PbSe2 (Pnma, no. 62) / v2-sregTM / calculated band gap: 0.17 eV
Te2Se (R3m, no. 160), under biaxial strain of -2.4% in the (0001) plane / DFT (r2SCAN) / calculated band gap: 0.67 eV
GeSn8C (R3m, no. 160) / DFT-PBEsol / calculated band gap: 0.00 eV
AlBrI2 (P-1, no. 2), external pressure of 4 GPa / HSE06+D3 / calculated band gap: 3.43 eV
Al3GaY3P7 (R3m, no. 160) / hybrid DFT (HSE06) / calculated band gap: 2.01 eV
Ir7Ni (I4/mmm, no. 139) / DFT (r2SCAN) / calculated band gap: 0.00 eV
Cu12NbTi2 (I4/m, no. 87) / hybrid DFT (HSE06) / calculated band gap: 0.00 eV
OsNa2Cl6 (R-3, no. 148), under biaxial strain of -1% in the (0001) plane / HSE12s (remark: doubtful) / calculated band gap: 1.82 eV
Al2Ti (Cmmm, no. 65), external pressure of 6 GPa / hybrid DFT (HSE06) / calculated band gap: 0.00 eV
MnTbSb2 (P4/nmm, no. 129), under biaxial strain of +2.4% in the (001) plane / DFT (r2SCAN) / calculated band gap: 0.00 eV
Ti4S3SeTe4 (P3m1, no. 156) / hybrid DFT (HSE06) / calculated band gap: 0.00 eV
In2HfZrF10 (Cm) / Hartree-Fock / calculated band gap: 9.73 eV
Zr2TeSe (P-6m2) / HSE03 / calculated band gap: 0.00 eV
Hf4O4TeS3 (Amm2, no. 38) / DD-RSH-CAM / calculated band gap: 0.96 eV
famatinite-type In3GaAs4 (I-42m), -3% uniaxial strain along [001] / CAM-B3LYP / calculated band gap: 2.53 eV; vs measured: unstrained In0.75Ga0.25As (alloy, F-43m): band gap 0.57 eV (12 K, band-to-band photoluminescence peak)
FeIrNi6 (P4/mmm) / PBEsol+DMFT / calculated band gap: 0.00 eV